[PBE] Al4Ga3PAs6 (space group Cm), ε_biax = -2% in the (100) plane: strain energy = 9.114 meV/atom, ⟨σ∥⟩ (tension positive) = -3.148 GPa
[r²SCAN] Ca3In (space group Fm-3m), -2% biaxial strain in the (001) plane: ρ_calc = 3.035 g/cc, avg. NN distance rNN = 3.471 Å, distance from calcium to the closest atom in its first coordination shell = 3.471 Å, distance from calcium to the furthest atom in its first coordination sphere = 3.471 Å, ε⊥ (normal to the (001) plane) = 2.695 %
[LDA] Ti2Ga (space group P63/mmc): cell volume per atom = 15.0 Å³/atom; vs experiment: volume = 16.15 Å³/atom (diffraction)
[PBE] BiRuFe2O6 (space group R3): formation energy per atom = -1.03 eV atom⁻¹
[HSE06] BiSb3Te6, isolated sheet: IP = 5.28 eV
[PBEsol] SnCd7S4Se4 (space group Cmmm): density of electronic states g(E) within roughly 0.4 eV on either side of the Fermi level = 0.107 states/eV per atom
[PBE] ordered In0.5Al0.5Sb (space group P-4m2), ε_biax = -1.5% in the (001) plane: calculated E_gap = 0.30 eV
[PBE] SnMnBa2O6 (space group P-3m1), -1% [0001] uniaxial strain: average lateral strain = 0.103 %
[r2SCAN+rVV10] Al2BiScO6 (space group R3): conduction-band effective mass = 0.60 m_0
[PBE+SOC] SbNbC2, sheet, +1.2% uniaxial strain in its plane, at right angles to a shortest lattice vector: orientationally averaged effective hole mass (harmonic average) = 0.677 m_0
[PBE] MoTiC (space group P3m1), +1% [0001] uniaxial strain: density of electronic states g(E) within roughly 0.2 eV on either side of the Fermi level = 0.590 states/eV per atom, avg. Fermi velocity vF = 1.922 10⁵ m/s, strain energy = 0.992 meV/atom, stress along the uniaxial loading direction (positive for tension) = 3.460 GPa
[GW (G0W0@PBE)] InAlN2 (space group P3m1), +1.5% uniaxial strain along [1-100]: calculated direct gap Eg,dir = 1.775 eV; vs experiment: Al0.5In0.5N (alloy, wurtzite, P63mc): optical gap = 2.56 eV (film, sputtered on sapphire, degenerate n-type 10^20-10^21 cm-3, Burstein-Moss shifted)
[r²SCAN] Cu3AgBr4 (space group P-43m): conduction-band effective mass = 0.19 m_0
[MACE-MPA-0 (machine-learned potential)] ZrHf2Ba3O9 (space group P-3m1): modulus of rigidity (Hill average) = 92.86 GPa, VRH-averaged elastic modulus E = 232.4 GPa, C11 = 276.5 GPa, C12 = 92.38 GPa, C13 = 99.04 GPa, C33 = 269.6 GPa
[PBEsol] In2Te3, sheet, +2% biaxial strain in its plane: mean normal membrane stress (tension positive) = 1.597 N/m
[PBE] Al4YPr (space group F-43m), (001)-plane biaxial strain: +2%, cell clamped out of plane: avg. NN distance rNN = 2.994 Å, distance from aluminum to the closest atom in its first coordination shell = 2.838 Å, distance from aluminum to the furthest atom in its first coordination sphere = 2.877 Å
[GFN1-xTB (tight binding)] CuAu-ordered InGaP2 (space group P-4m2): cell volume per atom = 24.1 Å³/atom
[r2SCAN0] GaIn2As3 (space group P3m1): calculated E_gap = 1.17 eV
[PET-OMat-S (machine-learned potential)] PbZrSi3Ge5 (space group P1) (remark: without LO-TO splitting): highest phonon wavenumber at q = 0 (without LO–TO splitting) = 357 1/cm
[PBEsol] MoGe2 (space group Pnma), +3% biaxial strain in the (001) plane, other dimensions held: density of electronic states g(E) within roughly 0.4 eV on either side of the Fermi level = 0.160 states/eV per atom, strain energy = 32.35 meV/atom, ⟨σ∥⟩ (tension positive) = 10.53 GPa
[GFN1-xTB (tight binding)] ordered Mo0.5W0.5S2 (space group P-6m2), ε_biax = +1% in the (0001) plane (remark: doubtful: it relaxed to a cell whose proportions differ from the given one's by over 8%): minimum optical phonon frequency ω_min at the Γ point (imaginary modes negative) = 22.86 1/cm
[PET-OMAD-S (machine-learned potential)] InCuAg2 (space group Pmn21) (remark: without LO-TO splitting): highest phonon wavenumber at q = 0 (without LO–TO splitting) = 184 1/cm
[r²SCAN] cesium silver bismuth iodide (Cs2AgBiI6) (space group P4/mmm): density of electronic states g(E) within roughly 0.2 eV on either side of the Fermi level = 0.144 states/eV per atom
[PBE] hexagonal NiMg2 (space group P6222), ε_biax = +1.2% in the (11-20) plane: a-axis lattice constant = 5.235 Å, unit cell dimension c = 13.36 Å, ρ_calc = 3.407 g/cc, avg. NN distance rNN = 2.652 Å, distance from magnesium to the closest atom in its first coordination shell = 2.665 Å, distance from magnesium to the furthest atom in its first coordination sphere = 3.441 Å; vs experiment: unstrained NiMg2 (Ca, P6222): a = 5.18, c = 13.19 Å; unstrained NiMg2 (hexagonal, P6222): density = 3.43 g/cm³ (calculated from unit cell)
[LDA] ReSeTe (space group P3m1): density of electronic states g(E) within roughly 0.4 eV on either side of the Fermi level = 0.795 states/eV per atom, largest local magnetic moment (spin contribution) = 0.000 μ_B
[PBEsol] AlGaIn2As4 (space group Pmm2), ε_biax = -1.6% in the (100) plane: a-axis lattice constant = 4.205 Å, lattice constant b = 8.180 Å, unit cell dimension c = 5.783 Å, ρ_calc = 5.226 g/cc, avg. NN distance rNN = 2.493 Å, distance from indium to the closest atom in its first coordination shell = 2.587 Å
[PET-MAD-S 1.6+D3(BJ) (machine-learned potential)] SnPbBa2F8 (space group P4mm): formation energy per atom = -3.39 eV atom⁻¹
[r²SCAN] TiSn3O8 (space group I-42m): mean clamped-ion dielectric constant = 5.128, n∞ (orientational average) = 2.264, signed birefringence (nε − nω) = -0.100
[PBE] Pd2GeSi (space group P21/m), on the lattice of Ni2GeSi: density of electronic states g(E) within roughly 0.2 eV on either side of the Fermi level = 0.216 states/eV per atom
[rigid-ion Morse (force field)] titanium orthosilicate (TiSiO4) (space group P-6m2), +2% [1-100] uniaxial strain: strain energy = 2.440 meV/atom, stress along the uniaxial loading direction (positive for tension) = 1.996 GPa
[PET-OMat-S (machine-learned potential)] AlAg3Co2 (space group P2/m): formation energy per atom = 0.18 eV atom⁻¹
[LDA] SnHfSe3Te (space group P3m1): density of electronic states g(E) within roughly 0.2 eV on either side of the Fermi level = 0.139 states/eV per atom